DFT (PBEsol) run on Rb2CaH4 (I4/mmm) finished: calculated smallest direct gap = 3.108 eV
DFT (PBE) run on rock-salt PbSe (Fm-3m), (001) surface, 18.3 Å film finished: calculated smallest direct gap = 0.746 eV; vs experimental value: bulk PbSe (rocksalt, Fm-3m): smallest direct gap = 0.29 eV (300 K)
hybrid DFT (HSE06) run on SnGe₃Te₄ (#8) finished: calculated smallest direct gap = 0.512 eV
HSE06@PBE run on Cd₂SeTe (#156), (112̄0) face, slab thickness = 6.7 Å finished: calculated smallest direct gap = 2.457 eV
r²SCAN+rVV10 run on SnPb₂Se₃ (#164) finished: calculated smallest direct gap = 0.169 eV; vs experimental value: SnPb2Se3 (alloy, Fm-3m): band gap = 0.1 eV (film, doped, 2 K, infrared Landau-level magneto-spectroscopy)
HSE06@PBE run on In4Se3S (Cm), sheet, 1 layer finished: calculated smallest direct gap = 2.514 eV
DFT (r2SCAN) run on 3R-molybdenum(IV) sulfide, ultrathin sheet, N = 3 layers finished: calculated smallest direct gap = 1.710 eV
hybrid DFT (HSE06) run on Zn₂PBr (#160), ultrathin sheet, N = 3 layers (remark: doubtful: the run may have ended in a false, metastable or unconverged electronic or spin state) finished: calculated smallest direct gap = 0.776 eV
DFT (PBEsol) run on BiTlSeTe (#160) finished: calculated smallest direct gap = 0.185 eV
hybrid DFT (HSE06) run on hexagonal lithium phosphide (#194), (101̄0) face, slab thickness = 7.3 Å finished: calculated smallest direct gap = 0.991 eV
HSE06@PBE run on AlIn₂PAs₂ (#8), (010) face, slab thickness = 8.2 Å finished: calculated smallest direct gap = 2.090 eV
HSE06@PBE run on InGaAl2P4 (Cm), (010) surface, 4.0 Å film finished: calculated smallest direct gap = 2.962 eV
HSE06@PBE run on BeLiAs (#129), (100) face, slab thickness = 11.3 Å finished: calculated smallest direct gap = 2.307 eV
DFT (PBEsol) run on tetragonal SrHfO3 (I4/mcm), (100) surface, 5.8 Å film finished: calculated smallest direct gap = 3.951 eV; vs experimental value: SrHfO3 (Pnma): band gap = 6.1 eV (film, spectroscopic ellipsometry)
DFT (PBE) run on Zn₃Mg₃SSe₅ (#8), (010) face, slab thickness = 6.2 Å finished: calculated smallest direct gap = 2.338 eV
HSEsol run on Ge₂N₂O, (110) slab, with a thickness of about 9 Å finished: calculated smallest direct gap = 3.109 eV